{"formula": "Ag-Mg-Sn compound AgMgSn", "sg": "#107", "xc": "PBEsol", "V/N [Å³ per atom]": 20.7}
{"formula": "Ba-Y-Zn compound BaYZn4", "sg": "#71", "xc": "vdW-DF3-opt2", "V/N [Å³ per atom]": 23.2}
{"formula": "Hg4STe3", "sg": "R3m", "xc": "optPBE-vdW", "V/N [Å³ per atom]": 34.8}
{"formula": "scandium cobalt carbide (ScCo3C)", "sg": "#221", "xc": "GAM", "V/N [Å³ per atom]": 10.9}
{"formula": "2H-SiC", "sg": "#186", "case": "-1.5% uniaxial strain along [0001]", "measured": "unstrained SiC (P63mc): volume = 10.34 Å³/atom (diffraction)", "xc": "Vashishta (force field)", "V/N [Å³ per atom]": 10.1}
{"formula": "WAlO4", "sg": "Cmmm", "case": "+1.2% biaxial strain in the (010) plane", "measured": "unstrained WAlO4 (C2/m): volume = 9.78 Å³/atom (diffraction)", "xc": "r2SCAN", "V/N [Å³ per atom]": 10.1}
{"formula": "Ti4Bi2Sb5As", "sg": "Amm2", "case": "+1.2% biaxial strain in the (010) plane", "xc": "r2SCAN", "V/N [Å³ per atom]": 22.1}
{"formula": "Fe-Ir compound FeIr7", "sg": "#225", "case": "at 5 GPa", "xc": "HSE06", "remark": "not the ground state", "V/N [Å³ per atom]": 13.7}